First-principles data

MS2 gives half-Heusler TiNiGe (space group F-43m, No. 216) a hole effective mass (harmonic mean over directions) of 0.839 m₀.
GGA-PBE gives trigonal SrMg2N2 (space group P-3m1, No. 164) (+0.8% biaxial strain in the (0001) plane) a hole effective mass (harmonic mean over directions) of 0.365 m₀ and a direction-averaged in-plane stress σip (positive for tension) of 1.518 GPa.
GGA-PBEsol predicts that B1 SrSe has a hole effective mass (harmonic mean over directions) of 0.403 m₀, a G_VRH of 29.27 GPa, a Hill Young's modulus EH of 72.32 GPa, an elastic tensor component C11 of 107.0 GPa and an elastic tensor component C12 of 14.83 GPa.
r²SCAN+D3(BJ) gives rock-salt BaS (space group Fm-3m) (+1% biaxial strain in the (001) plane) a hole effective mass (harmonic mean over directions) of 0.598 m₀, an energy relative to the unstrained structure of 1.941 meV per atom and a direction-averaged in-plane stress σip (positive for tension) of 1.095 GPa.
GGA-PBEsol predicts that cubic ZrCoP (space group F-43m, No. 216) has a hole effective mass (harmonic mean over directions) of 1.217 m₀, a G_VRH of 89.28 GPa, a Hill Young's modulus EH of 230.5 GPa, an elastic tensor component C11 of 319.8 GPa and an elastic tensor component C12 of 115.4 GPa.
WC predicts that cubic BaF2 (space group Fm-3m, No. 225) has a hole effective mass (harmonic mean over directions) of 3.760 m₀.
GGA-PBEsol predicts that tetragonal KLiTe (space group P4/nmm, No. 129) (remark: doubtful) has a hole effective mass (harmonic mean over directions) of 0.609 m₀.
r²SCAN predicts that zinc-blende BP (space group F-43m, No. 216) (+2.4% biaxial strain in the (001) plane) has a hole effective mass (harmonic mean over directions) of 0.243 m₀.
LDA (VWN) predicts that trigonal CaZn2P2 (space group P-3m1, No. 164) (-2% uniaxial strain along [0001]) has a hole effective mass (harmonic mean over directions) of 0.231 m₀.
GGA-PBEsol gives cubic NaSbF6 (space group Fm-3m, No. 225) (+3% uniaxial strain along [111]) (remark: doubtful) a hole effective mass (harmonic mean over directions) of 5.159 m₀.
GGA-PBEsol gives zincite (ZnO) (+2% biaxial strain in the (0001) plane, other dimensions held) a hole effective mass (harmonic mean over directions) of 0.385 m₀, an energy relative to the unstrained structure of 7.460 meV per atom and a direction-averaged in-plane stress σip (positive for tension) of 6.114 GPa. Experiment gives unstrained ZnO (wurtzite, P63mc) a hole mass of 0.59 m_e (single value).
GGA-PBE gives trigonal ZnSiN2 (space group P3m1, No. 156) (+2% biaxial strain in the (10-10) plane) a hole effective mass (harmonic mean over directions) of 0.507 m₀, an energy relative to the unstrained structure of 8.779 meV per atom and a direction-averaged in-plane stress σip (positive for tension) of 6.418 GPa.
mBJ predicts that YScGaN3 (space group P3m1) (-2.25% biaxial strain in the (0001) plane) (remark: doubtful) has a hole effective mass (harmonic mean over directions) of 0.684 m₀.
GFN1-xTB (tight binding) gives cubic BAs (space group F-43m, No. 216) (+2.4% biaxial strain in the (001) plane) a hole effective mass (harmonic mean over directions) of 0.193 m₀, an energy relative to the unstrained structure of 14.41 meV per atom and a direction-averaged in-plane stress σip (positive for tension) of 7.078 GPa.
DFT-LDA predicts that trigonal HgCd2S3 (space group P3m1, No. 156) (on the lattice of HgZn2S3) has a hole effective mass (harmonic mean over directions) of 0.177 m₀.
GGA-PBEsol gives fluorite CdF2 (space group Fm-3m) (at 10 GPa) a hole effective mass (harmonic mean over directions) of 2.822 m₀, a G_VRH of 38.06 GPa, a Hill Young's modulus EH of 105.6 GPa, an elastic tensor component C11 of 232.6 GPa and an elastic tensor component C12 of 118.9 GPa. Experimentally, CdF2 (Fm-3m) at ambient pressure has a shear modulus of 33 GPa and a C11 of 182.7 GPa. Experimentally, CdF2 (fluorite, Fm-3m) at ambient pressure has a C12 of 68 GPa (single crystal, 300 K, ultrasonic).
GGA-PBE predicts that tetragonal SnSiO4 (space group I-4, No. 82) (on the lattice of GeSiO4) (remark: doubtful) has a hole effective mass (harmonic mean over directions) of 3.563 m₀.
GGA-PBE predicts that GaBP2 (space group R3m) has a hole effective mass (harmonic mean over directions) of 0.262 m₀.
optB86b-vdW predicts that tetragonal Li2CN2 (space group I4/mmm, No. 139) has a hole effective mass (harmonic mean over directions) of 1.139 m₀.
PBE+D3(BJ) predicts that CdCl2-type CdBr2 (remark: doubtful) has a hole effective mass (harmonic mean over directions) of 1.205 m₀.
GGA-PBEsol gives trigonal CaBe2P2 (space group P-3m1, No. 164) (on the lattice of CaBe2As2) a hole effective mass (harmonic mean over directions) of 0.278 m₀.
r²SCAN+rVV10 predicts that hexagonal BN (space group P-6m2, No. 187) (remark: doubtful) has a hole effective mass (harmonic mean over directions) of 0.932 m₀.
GGA-PBEsol predicts that cubic Ca3CdO4 (space group Pm-3m, No. 221) (remark: doubtful) has a hole effective mass (harmonic mean over directions) of 0.832 m₀.
GGA-PBE predicts that zinc-blende GaP (space group F-43m) has a hole effective mass (harmonic mean over directions) of 0.197 m₀. Experiment gives GaP (F-43m) a hole mass of 0.5 m_e (zincblende, 300 K).